According to DFT-PBEsol, Ag3PS4 (space group I-42m) has a ΔE_f of -0.19 eV atom⁻¹.
At the DFT-PBEsol level, SrGa2S2Se2 (space group Cccm) shows a ΔE_f of -1.12 eV atom⁻¹.
At the MACE-MPA-0 (machine-learned potential) level, Ba4Si3GeO12 (space group P1) shows a mean atomic volume of 17.1 Å3/atom.
According to PET-OMAD-S (machine-learned potential), θ-Al2O3 (space group C2/m) (under 4.5 GPa) has a direction-averaged lattice contribution to the thermal conductivity at room temperature of 40.02 W/(m K) and an average lattice thermal conductivity of the isotopically pure crystal at room temperature of 40.10 W/(m K). Measurements on Al2O3 (phase not stated) at ambient pressure find a thermal conductivity of 40 W/(m K) (single crystal, 300 K).
At the DFT-PBEsol level, InAlO3 (space group R3m) ([11-20] axis strained uniaxially by +1%) shows a frequency of the lowest Γ-point optical mode (negative values denote imaginary frequencies) of 179.2 cm^-1, a direction-averaged lattice contribution to the thermal conductivity at room temperature of 26.58 W/(m K), an in-plane (⊥ c) lattice thermal conductivity at room temperature of 28.25 W/(m K), a phonon thermal conductivity along the c-axis at room temperature of 23.25 W/(m K) and an average lattice thermal conductivity of the isotopically pure crystal at room temperature of 26.63 W/(m K).
According to vdW-DF3-opt1, LaHBrI (space group P63mc) has a C13 of 8.58 GPa, a C33 of 27.46 GPa, a C44 of 7.58 GPa and a Poisson's ratio (Voigt–Reuss–Hill average) of 0.240.
At the PET-OMAD-S (machine-learned potential) level, GeSn4C (space group Cm) shows a frequency of the lowest Γ-point optical mode (negative values denote imaginary frequencies) of 42.89 cm^-1.
According to vdW-DF2, MgCaO2 (space group R-3m) has a computed band-gap energy of 4.22 eV.
According to DFT (LDA), FeN4 (space group P-1) has a N(E) within ~0.4 eV of E_F of 0.373 states/eV per atom, a spin polarization around the Fermi energy of -9.03 % and a maximum site-projected spin moment of 0.097 μ_B.
At the SevenNet-0+D3(BJ) (machine-learned potential) level, As2OS2 (space group P1) shows a ΔE_f of -0.50 eV atom⁻¹.
At the hybrid DFT (HSE06) level, CaF2-type CoSi2 (shear strain of +4.5% between the [110] and [001] directions) (remark: without LO-TO splitting) shows a highest Γ-point phonon frequency of 362 cm^-1.
At the DFT-PBEsol level, Rb2TlKH4 (space group Cmmm) shows an average electron effective mass of 0.48 m₀.
According to DFT-PBEsol, InAl3As2Sb2 (space group R3m) (+1.5% biaxial strain in the (0001) plane) has a mean atomic volume of 27.9 Å3/atom.
At the HISS level, GeH2 (space group P4_32_12) shows a computed band-gap energy of 1.90 eV.
At the DFT (r2SCAN) level, CaMn2As2 (space group P2_1/m) shows a net spin moment of 1.69 μB/atom.
At the optB88-vdW level, HfTi2C3 (space group P-3m1) shows a computed band-gap energy of 0.00 eV.
At the DD-r2SCANH level, CdMg2Se3 (space group Immm) shows a computed band-gap energy of 1.98 eV.
At the DFT (r2SCAN) level, hexagonal TiB2 shows a resistivity ρ at 300 K of 6.8 μΩ-cm. In the lab, TiB2 (P6/mmm) shows a resistivity of 7.4 μΩ cm (polycrystal, 99% dense, 298 K, four-point ac impedance).
According to r2SCAN+D3(BJ), Al6P2AsSb3 (space group P3m1) has an average electron effective mass of 0.38 m₀.
According to DFT (r2SCAN), In3GaAlAs5 (space group Imm2) has a hole eff. mass (directional harmonic avg.) of 0.099 m₀.
At the DFT (r2SCAN) level, AlBN2 (space group P-4m2) (+0.75% shear strain between [100] and [001]) shows a computed direct band gap of 3.624 eV.
At the DFT-PBEsol level, β-MoSi2 (space group P6_222) ((10-10) biaxial strain, ε = +1.2%) (remark: without LO-TO splitting) shows a highest Γ-point phonon frequency of 402 cm^-1. As measured, unstrained MoSi2 (I4/mmm) has a highest zone-centre phonon of 440 cm⁻¹ (Raman scattering).
According to DFT (r2SCAN), CaPb3F8 (space group Pm-3m) has an average electron effective mass of 1.90 m₀.
According to PET-OMat-S (machine-learned potential), Ti4IrZn (space group P4/mmm) has a VRH shear modulus G of 65.16 GPa, a modulus of elasticity (Hill average) of 168.0 GPa, a C11 of 207.5 GPa, a C12 of 96.69 GPa, a C13 of 111.4 GPa and a C33 of 152.0 GPa.